Computed values

PBEsol gives ordered NiGe0.25Si0.75 (R3, rhombohedral) ((0001) in-plane biaxial strain of -0.5%) an a of 6.331 Å, a cell length c of 7.943 Å, a D_calc of 7.076 g cm⁻³, an average nearest-neighbor distance of 2.356 Å, a shortest bond length from Ni to its first coordination sphere of 2.336 Å and a maximum distance from Ni to its first-shell neighbors of 2.843 Å.
In the lab, InBa2SbSe5 (Cmc21) shows a = 4.305, b = 18.968, c = 13.034 Å (153 K, diffraction, on the paper's own axes). In the lab, unstrained InBa2SbSe5 (orthorhombic) shows a density of 5.65 g/cm³ (153 K, calculated from X-ray cell). PBEsol gives InBa2SbSe5 (Cmc21, orthorhombic) (uniaxially strained by +1.5% along [001]) an a of 4.262 Å, a cell length b of 18.81 Å, a cell length c of 13.20 Å, a D_calc of 5.690 g cm⁻³, an average nearest-neighbor distance of 2.775 Å and a shortest bond length from In to its first coordination sphere of 2.557 Å.
PBE gives Ba2Li2PAs (Pmm2, orthorhombic) an a of 4.489 Å, a cell length b of 4.575 Å, a cell length c of 7.774 Å, a D_calc of 4.103 g cm⁻³ and an average nearest-neighbor distance of 2.850 Å.
PBEsol gives GeBiInTe4 (I-4m2, tetragonal) an a of 6.049 Å, a cell length c of 11.74 Å, a D_calc of 7.008 g cm⁻³ and an average nearest-neighbor distance of 2.966 Å.
PBE gives ordered Mg0.5Zn0.5O (R3m, rhombohedral) ((0001) in-plane biaxial strain of +0.5%) an a of 3.287 Å, a cell length c of 15.85 Å, a D_calc of 4.087 g cm⁻³, an average nearest-neighbor distance of 1.995 Å, a shortest bond length from O to its first coordination sphere of 1.991 Å and a maximum distance from O to its first-shell neighbors of 2.017 Å.
LDA predicts that ordered AlP0.75As0.25 (Amm2, orthorhombic) ((001) in-plane biaxial strain of -3.6%) has an a of 3.744 Å, a cell length b of 7.488 Å, a cell length c of 11.37 Å, a D_calc of 2.872 g cm⁻³, an average nearest-neighbor distance of 2.340 Å and a shortest bond length from As to its first coordination sphere of 2.385 Å.
PBE+U predicts that CrCoLi2O4 (Imma, orthorhombic) has an a of 5.780 Å, a cell length b of 5.826 Å and a cell length c of 8.194 Å.
In experiments on PbBa2O4 (I4/mmm), a = 4.305, c = 13.273 Å and the density is 7.34 g/cm³ (tetragonal). PBE gives Ruddlesden-Popper PbBa2O4 an a of 4.388 Å, a cell length c of 13.30 Å, a D_calc of 7.082 g cm⁻³ and an average nearest-neighbor distance of 2.290 Å.
In experiments on SnSc3C (Pm-3m), a = 4.516 Å (cubic antiperovskite). PBEsol predicts that SnSc3C (Pm-3m, cubic) has an a of 4.484 Å, a D_calc of 4.891 g cm⁻³ and an average nearest-neighbor distance of 2.428 Å.
PBEsol predicts that Mo2IrCo (P3m1) (-0.5% biaxial strain in the (0001) plane) has an a of 2.696 Å, a cell length c of 8.754 Å, a D_calc of 13.35 g cm⁻³, an average nearest-neighbor distance of 2.592 Å, a shortest bond length from Ir to its first coordination sphere of 2.605 Å and a maximum distance from Ir to its first-shell neighbors of 2.696 Å.
In the lab, unstrained Sr2RuO4 (K2NiF4 type, I4/mmm) shows a = 3.87, c = 12.74 Å and a density of 5.911 g/cm³. PBEsol predicts that layered perovskite Sr2RuO4 (I4/mmm) (-2.25% biaxial strain in the (001) plane) has an a of 3.747 Å, a cell length c of 12.88 Å, a D_calc of 6.251 g cm⁻³, an average nearest-neighbor distance of 2.097 Å, a shortest bond length from Ru to its first coordination sphere of 1.873 Å and a maximum distance from Ru to its first-shell neighbors of 2.086 Å.
PBE+D3(BJ) gives ScBP2 (P-3m1) an a of 3.218 Å, a cell length c of 12.34 Å, a D_calc of 3.531 g cm⁻³, an average nearest-neighbor distance of 2.160 Å, a shortest bond length from Sc to its first coordination sphere of 2.568 Å and a maximum distance from Sc to its first-shell neighbors of 2.734 Å.
Experiment gives unstrained NaNO3 (nitratite, R-3c) a = 5.07, c = 16.829 Å. Experiment gives unstrained NaNO3 (soda niter, R-3c) a density of 2.2606 g/cm³ (X-ray). PBE predicts that nitratine (NaNO3) ((11-20) in-plane biaxial strain of +0.75%) has an a of 5.186 Å, a cell length c of 17.17 Å, a D_calc of 2.131 g cm⁻³, an average nearest-neighbor distance of 1.503 Å, a shortest bond length from N to its first coordination sphere of 1.268 Å and a maximum distance from N to its first-shell neighbors of 1.268 Å.
PBE predicts that NiPd2Co (P4/mmm, tetragonal) has an a of 3.822 Å, a cell length c of 3.635 Å, a D_calc of 10.33 g cm⁻³ and an average nearest-neighbor distance of 2.637 Å.
PBE gives ordered Hf0.5Ti0.5N (Pmmn, orthorhombic) ((001) in-plane biaxial strain of -3%) an a of 3.036 Å, a cell length b of 4.287 Å, a cell length c of 6.371 Å, a D_calc of 10.19 g cm⁻³, an average nearest-neighbor distance of 2.128 Å and a shortest bond length from N to its first coordination sphere of 2.112 Å.
LDA gives Mg3S2Se (P-3m1, trigonal) ((11-20) in-plane biaxial strain of -1%) an a of 3.670 Å, a cell length c of 8.955 Å, a D_calc of 3.407 g cm⁻³, an average nearest-neighbor distance of 2.572 Å, a shortest bond length from Se to its first coordination sphere of 2.635 Å and a maximum distance from Se to its first-shell neighbors of 2.652 Å.
PBEsol predicts that Si4GeSn3 (R3m) (+0.8% biaxial strain in the (0001) plane) has an a of 4.156 Å, a cell length c of 41.01 Å, a D_calc of 4.394 g cm⁻³, an average nearest-neighbor distance of 2.496 Å, a shortest bond length from Si to its first coordination sphere of 2.353 Å and a maximum distance from Si to its first-shell neighbors of 2.587 Å.
PBEsol gives NiRuSi2 (P21, monoclinic) ((001) in-plane biaxial strain of +1%) an a of 4.604 Å, a cell length b of 4.648 Å, a cell length c of 4.520 Å, a D_calc of 7.413 g cm⁻³, an average nearest-neighbor distance of 2.368 Å and a shortest bond length from Ni to its first coordination sphere of 2.343 Å.
PBE gives a two-dimensional (2D) nanosheet of Bi3AsSe6 (+1.2% uniaxial strain along the shortest lattice vector) an a of 4.131 Å, a cell length b of 7.109 Å, an average nearest-neighbor distance of 2.791 Å, a vertical distance between the top and bottom atoms of 6.972 Å, a shortest bond length from As to its first coordination sphere of 2.492 Å and a maximum distance from As to its first-shell neighbors of 3.175 Å.
PBE gives SnGeSi2O8 (Cmmm) (+0.8% biaxial strain in the (001) plane) an a of 6.268 Å, a cell length b of 6.421 Å, a cell length c of 5.769 Å, a D_calc of 5.372 g cm⁻³, an average nearest-neighbor distance of 1.853 Å and a shortest bond length from Sn to its first coordination sphere of 2.012 Å.
PBEsol gives Nb4TiHf2N7 (Imm2, orthorhombic) an a of 3.086 Å, a cell length b of 4.393 Å, a cell length c of 21.91 Å, a D_calc of 9.777 g cm⁻³, an average nearest-neighbor distance of 2.169 Å and a shortest bond length from Hf to its first coordination sphere of 2.171 Å.
PBE predicts that ordered Si0.75Sn0.25 (P-4m2, tetragonal) ((001) in-plane biaxial strain of +0.8%) has an a of 4.095 Å, a cell length c of 5.754 Å, a D_calc of 3.493 g cm⁻³, an average nearest-neighbor distance of 2.464 Å, a shortest bond length from Sn to its first coordination sphere of 2.587 Å and a maximum distance from Sn to its first-shell neighbors of 2.587 Å.
As measured, CoNbB (P-62m) has a = 5.953, c = 3.248 Å (powder, X-ray diffraction). PBE gives CoNbB (P-62m, hexagonal) (remark: doubtful) an a of 5.876 Å and a cell length c of 3.305 Å.
Experimentally, Sc2S3 (orthorhombic, Fddd) has a density of 2.91 g/cm³ (298 K). PBE gives Sc2S3 (C2/m, monoclinic) an a of 6.409 Å, a cell length b of 11.09 Å, a cell length c of 6.387 Å, a D_calc of 2.890 g cm⁻³, an average nearest-neighbor distance of 2.561 Å and a conventional unit cell angle β of 109.5 deg.
PBE gives ordered Mg0.25Zn0.75O (Pmm2, orthorhombic) ((001) in-plane biaxial strain of -1.5%) an a of 3.228 Å, a cell length b of 6.439 Å, a cell length c of 4.705 Å, a D_calc of 4.830 g cm⁻³, an average nearest-neighbor distance of 1.989 Å and a shortest bond length from O to its first coordination sphere of 1.973 Å.
PBE predicts that ordered CdS0.5Se0.5 (R3m, rhombohedral) (R3m site ordering, fraction of unlike pairs = 50%) has an a of 4.288 Å, a cell length c of 84.16 Å, a D_calc of 4.995 g cm⁻³ and an average nearest-neighbor distance of 2.598 Å.
PBE predicts that NiIrSi (Pnma, orthorhombic) has an a of 5.142 Å, a cell length b of 3.897 Å and a cell length c of 7.467 Å.
In experiments on CaSO4 (Cmcm), a = 6.992, b = 6.241, c = 7 Å (diffraction, on the paper's own axes). In experiments on unstrained CaSO4 (Cmcm), the density is 2.96 g/cm³ (anhydrous). PBEsol predicts that anhydrite (CaSO4) (Cmcm, orthorhombic) ((100) in-plane biaxial strain of +0.5%) has an a of 6.980 Å, a cell length b of 6.214 Å, a cell length c of 7.038 Å, a D_calc of 2.962 g cm⁻³, an average nearest-neighbor distance of 1.630 Å and a shortest bond length from Ca to its first coordination sphere of 2.354 Å.
As measured, TiCdO3 (R-3) has a = 5.26, c = 14.94 Å (E2_2 (ilmenite type)) and a density of 5.8 g/cm³ (ilmenite). PBEsol gives ilmenite TiCdO3 (R-3, rhombohedral) an a of 5.242 Å, a cell length c of 14.85 Å, a D_calc of 5.873 g cm⁻³, an average nearest-neighbor distance of 1.950 Å, a shortest bond length from Cd to its first coordination sphere of 2.219 Å and a maximum distance from Cd to its first-shell neighbors of 2.411 Å.
PBE+D3(BJ) gives WMoS3Se (P3m1) (+3% biaxial strain in the (0001) plane) an a of 3.276 Å, a cell length c of 12.15 Å, a D_calc of 6.689 g cm⁻³, an average nearest-neighbor distance of 2.447 Å, a shortest bond length from W to its first coordination sphere of 2.435 Å and a maximum distance from W to its first-shell neighbors of 2.435 Å.
r2SCAN gives Ni2Pd2GeSi3 (Pm, monoclinic) ((010) in-plane biaxial strain of -0.75%) an a of 5.404 Å, a cell length b of 3.445 Å, a cell length c of 5.882 Å, a D_calc of 7.386 g cm⁻³, an average nearest-neighbor distance of 2.358 Å and a shortest bond length from Ge to its first coordination sphere of 2.398 Å.
PBE gives TiVC2 (R-3m) an a of 2.996 Å, a cell length c of 14.72 Å, a D_calc of 5.349 g cm⁻³, an average nearest-neighbor distance of 2.108 Å, a shortest bond length from Ti to its first coordination sphere of 2.147 Å and a maximum distance from Ti to its first-shell neighbors of 2.147 Å.